crystal, symmetry, system, observed, functional, remark, result
BaLa2FeS5 (barium lanthanum iron sulfide), I4/mcm, "Cr substitutional on Fe, substitution level 1/4", -, r2SCAN, -, net spin moment of the cell 16 μB; largest spin moment on one atom 3.355 μB
Cs2SeCl6, Fm-3m, "(110) slab, 14.5-Å-thick slab", -, HSE06, -, theoretical band gap 3.60 eV
monoclinic V6C5, C2/m, "(110) slab, 8.4-Å-thick slab", "bulk V6C5 (phase not stated): band gap = 0 eV (metallic, no gap)", vdW-DF2, -, theoretical band gap 0.00 eV
KFe2Se3 (potassium iron selenide), Cmcm, -, -, PBEsol, -, volume 21.7 Å³/atom
BaPtBiO6 (barium platinum bismuth oxide), P312, -, -, r2SCAN, -, lattice constant a 5.446 Å; lattice constant c 5.762 Å
CsO3, P21/c, "(001) surface, 7.7 Å film", -, PBEsol, -, ionization energy 3.96 eV
intermetallic Ru3CuAl4, Pmmm, "Zn substitutional on Al (next to 6 Al and 8 Ru), substitution level 1/16", -, r2SCAN+rVV10+SOC, -, density of states within about 0.4 eV of the Fermi level 0.328 states/eV per atom
Ni7Ge (nickel germanide), P-6m2, -, -, HSE06, doubtful, formation energy -0.18 eV/atom
intermetallic Cu11Al, P-62m, "(10-10) slab, 3.8-Å-thick slab", -, r2SCAN+D3(BJ), -, surface energy 2.27 J/m2
Cu2AgPSe4, I-42m, "(100) slab, 8.6-Å-thick slab", -, HSE06, -, electron affinity 4.27 eV
zincblende AlP, -, "Sb substitutional on P, substitution level 1/27", "undoped AlP (F-43m): band gap = 2.45 eV (300 K, indirect absorption edge)", HSE06, -, theoretical widest gap near the Fermi level 2.072 eV; theoretical gap between filled and empty levels 2.072 eV
K2Li2SnTe4, -, "(110) film, about 9 Å thick (on the ordered crystal's own axes)", -, HSE06, -, theoretical band gap 2.23 eV
LaCu3, P63/mmc, -, -, HSE06, -, theoretical band gap 0.00 eV
Y2LuScO6 (yttrium lutetium scandium oxide), P-6m2, "N substitutional on O (next to 3 Lu), substitution level 1/18", -, r2SCAN, -, lattice constant a 3.629 Å; lattice constant c 12.40 Å; mean distance from the doped site to its 3 nearest neighbours 2.140 Å; change in volume per atom 0.529 %
TlSe-type In0.5Ga0.5Te, I4/mcm, -, -, HSE06, doubtful: it includes the strain energy of another functional's geometry, formation energy -0.37 eV/atom
Y2RuAgC (yttrium ruthenium silver carbide), P4/mmm, "Ta substitutional on Y, substitution level 1/12", -, PET-MAD-S 1.6 (machine-learned potential), -, substitution energy 2.05 eV
Sc3MoN4 (scandium molybdenum nitride), P2/c, "B substitutional on N (next to 1 Mo and 5 Sc), substitution level 1/16", -, r2SCAN+SOC, -, density of states within about 0.4 eV of the Fermi level 0.209 states/eV per atom
intermetallic MnNi2Al3, -, "(110) thin film, about 8 Å thick, with zinc in place of the outermost aluminum", -, r2SCAN, -, density of states within about 0.2 eV of the Fermi level 0.456 states/eV per atom; largest spin moment on one atom 4.206 μB
intermetallic Cu5Al, P-62m, "(10-10) slab, 3.8-Å-thick slab", -, PBEsol, -, density of states within about 0.2 eV of the Fermi level 0.347 states/eV per atom
intermetallic Pd5Sn, R32, "neutral interstitial H atom, 24-site supercell", -, rMGGAC, -, density of states within about 0.4 eV of the Fermi level 0.598 states/eV per atom
intermetallic SrCu, Pnma, "neutral Sr monovacancy (site 2 of 2), 32-site supercell", -, r2SCAN, -, density of states within about 0.4 eV of the Fermi level 0.535 states/eV per atom
In2SnSe3 (indium tin selenide), P21/m, -, -, r2SCAN, -, formation energy -0.48 eV/atom
Y8Sb3PTe4, R-3m, "neutral Te monovacancy (site 1 of 2), supercell size: 32 atoms, reference: pure elements", -, MS-PBEl, doubtful: it includes the strain energy of another functional's geometry, formation energy 3.72 eV
intermetallic LuNiGa2, Cmcm, -, -, PET-OMat-S (machine-learned potential), -, shear modulus (Hill average) 50.91 GPa; Young's modulus (Hill average) 129.8 GPa; Poisson's ratio (Hill average) 0.275; longitudinal speed of sound in a polycrystal 4.199 km/s; transverse speed of sound in a polycrystal 2.339 km/s; elastic Debye temperature 303.7 K
intermetallic Fe7Ni3, C2/m, -, -, PBEsol, -, lowest optical phonon at the zone centre (negative if imaginary) 100.5 cm⁻¹
SrCoNi2, R-3m, "(11-20) surface, 6.0 Å film", -, LDA, -, surface energy 1.96 J/m2
intermetallic Rh3Ni, Pmmm, -, -, PBEsol, -, transverse speed of sound in a polycrystal 3.461 km/s; elastic Debye temperature 490.8 K
NaCrSe2, R3m, -, "NaCrSe2 (R-3m): volume = 20.34 Å³/atom (4 K, diffraction)", PBEsol, -, volume 20.4 Å³/atom
MoSi2 (molybdenum silicide), Pnma, "(001) slab, 16.7-Å-thick slab", -, HSE06, doubtful: it includes the strain energy of another functional's geometry, surface energy 2.92 J/m2
Nb2CuC (niobium copper carbide), P63/mmc, "(11-20) slab, 6.2-Å-thick slab", -, PET-OMat-S (machine-learned potential), -, surface energy 2.11 J/m2
intermetallic MgCu3Zn2, P63/mmc, "(10-10) slab, 3.6-Å-thick slab", -, WC, doubtful: it includes the strain energy of another functional's geometry, surface energy 1.86 J/m2
La2Pt3InGa4, P-4m2, -, -, PBEsol, -, density of states within about 0.4 eV of the Fermi level 0.566 states/eV per atom